Within vdW-DF-cx, trigonal SnZn5S6 in P3m1, trigonal (remark: doubtful: the gap is so narrow that the bands may be inverted) is found to have a CBM effective mass of 0.79 m₀.
Fe2CoPtNi8 in Amm2 (-1.2% uniaxial strain along [001]) was studied in DFT (PBEsol), where its V/N equals 11 A^3/atom.
trigonal Cr2MoO9 in P-3m1, trigonal was studied in DFT (PBE), where its V/N equals 12 A^3/atom.
A 2D form of TaS2 (ε_biax = +2% in plane) was studied in MS2 (remark: doubtful), where its strain energy equals 9.323 meV atom⁻¹.
Within PBEsol+SOC, rhombohedral SnGeSe2 in R-3m, rhombohedral (-1% (0001) biaxial strain) is found to have a strain energy of 1.375 meV atom⁻¹ and an average in-plane stress (tensile positive) of -0.935 GPa.
Within SCAN, orthorhombic Zr3SiO8 in Immm, orthorhombic (lattice parameters set to Sn3SiO8 values) is found to have a CBM effective mass of 1.40 m₀.
Within DFT (PBE), tetragonal LaGa3Te4 in I422, tetragonal is found to have a calculated bandgap of 0.0 eV.
Within DFT (PBEsol), Pb2TiSnO6 in Pmm2 (+1.2% biaxial strain in the (001) plane) is found to have a strain energy of 2.725 meV atom⁻¹ and an average in-plane stress (tensile positive) of 2.878 GPa.
rhombohedral Ca3SbPO8 in R3m, rhombohedral was studied in LAK (remark: doubtful), where its hole conductivity effective mass (directional harmonic mean) equals 3.385 m₀.
Within RPBE, tetragonal Eu2CdZn in P4/mmm, tetragonal (at p = 3 GPa) is found to have a calculated bandgap of 0.0 eV.
trigonal Cd5HgS3Te3 in P3m1, trigonal was studied in PET-MAD-S 1.6 (machine-learned potential), where its compression modulus equals 45 GPa.
orthorhombic NaH2AlCO5 in Imma, orthorhombic (ε_[001] = -1%, uniaxial) was studied in DFT (PBEsol), where its V/N equals 10 A^3/atom. Experiment gives unstrained NaH2AlCO5 (Imma) a volume of 9.84 Å³/atom (diffraction).
CuPt-ordered InGaSb2 in R3m (-0.75% biaxial strain in the (0001) plane) was studied in DFT (PBEsol), where its out-of-plane strain normal to (0001) equals 0.415 %.
cubic TiN in F-43m, cubic was studied in WC, where its V/N equals 12 A^3/atom. In experiments on TiN (Fm-3m), the volume is 9.49 Å³/atom (diffraction).
Within GW (G₀W₀@PBE), S in P3221 (at 1.5 GPa) is found to have a calculated bandgap of 2.5 eV. In the lab, S (native sulfur, Fddd) at ambient pressure shows a band gap of 2.6 eV (approximate).
Within r2SCAN meta-GGA, brannerite-type ZnV2O6 in C2/m, monoclinic (at p = 4 GPa) is found to have a calculated bandgap of 2.4 eV. Experimentally, ZnV2O6 (C2/m) at ambient pressure has a band gap of 2.09 eV (powder, diffuse reflectance).
Within r2SCAN meta-GGA, Hf2ZrWC4 in C2/m (-1.5% biaxial strain in the (100) plane) is found to have a V/N of 12 A^3/atom.
cubic La2NiMnS6 in Fm-3m, cubic (at p = 5 GPa) was studied in DFT (PBEsol), where its magnetic moment equals 0.3 μ_B/atom.
orthorhombic Ti2GeO6 in C222, orthorhombic (ε_[100] = -1.2%, uniaxial) was studied in DFT (PBEsol), where its first-shell Ge bond distance (max.) equals 1.743 angstrom and its avg. transverse strain εT equals 0.452 %.
Within DFT (PBE), orthorhombic LaNi3B in Imma, orthorhombic is found to have a V/N of 15 A^3/atom.
monoclinic HfZrSe2Te2 in P2/m, monoclinic (ε_[001] = -2.4%, uniaxial) was studied in rVV10, where its electronic DOS in a window of about ±0.2 eV centered on the Fermi energy equals 0.180 states/eV per atom, its strain energy equals 4.045 meV atom⁻¹ and its longitudinal stress in uniaxial tension (+) or compression (−) equals -1.862 GPa.
orthorhombic In2Ga2SeTe3 in Fmm2, orthorhombic (+2.4% (001) biaxial strain) was studied in DFT (PBE) (remark: doubtful), where its out-of-plane strain normal to (001) equals -1.573 %.
Within DFT (PBEsol), orthorhombic FeCo3 in Cmmm, orthorhombic is found to have a V/N of 11 A^3/atom.
Within PW91, hexagonal Pd6GeSi2 in P-6, hexagonal is found to have an electronic DOS in a window of about ±0.2 eV centered on the Fermi energy of 0.247 states/eV per atom.
hexagonal Pd2In in P63/mmc, hexagonal was studied in r2SCAN meta-GGA, where its formation energy equals -0.5 eV per atom. Experimentally, Pd2In (Pnma) has a formation enthalpy of -181.2 kJ/mol (powder, 320 K, liquid-tin solution calorimetry).
tetragonal W2MoGe3Si3 in I4mm, tetragonal (-2% (001) biaxial strain) was studied in WC, where its electronic DOS in a window of about ±0.2 eV centered on the Fermi energy equals 0.202 states/eV per atom.
Within r2SCAN meta-GGA, hexagonal Zn4InScO7 in P63/mmc, hexagonal (+1% (0001) biaxial strain) is found to have a calculated bandgap of 1.7 eV.
cubic Cs2AgSbCl6 was studied in HSE06@PBE, where its calculated lowest direct band-gap energy E_dir equals 3.310 eV.
Within r2SCAN meta-GGA, wurtzite SiC ((0001) biaxial strain, ε∥ = +1.5%, ε⊥ = 0) is found to have a hole conductivity effective mass (directional harmonic mean) of 0.576 m₀, a strain energy of 8.971 meV atom⁻¹ and an average in-plane stress (tensile positive) of 8.971 GPa. Experimentally, unstrained SiC (α, P63mc) has a hole mass of 1 m_e (weighted average).
monoclinic In6P5As in Cm, monoclinic (uniaxially strained by +2% along [001], zero transverse strain) was studied in HSE06@PBE, where its calculated bandgap equals 1.0 eV.
Nb was studied in GFN1-xTB (tight binding), where its V/N equals 19 A^3/atom. As measured, Nb (Im-3m) has a volume of 18.56 Å³/atom (diffraction).
Within PBE+U, hexagonal RbHg3CoF9 in P-6c2, hexagonal is found to have a largest single-site spin moment (m_max) of 2.780 Bohr magnetons.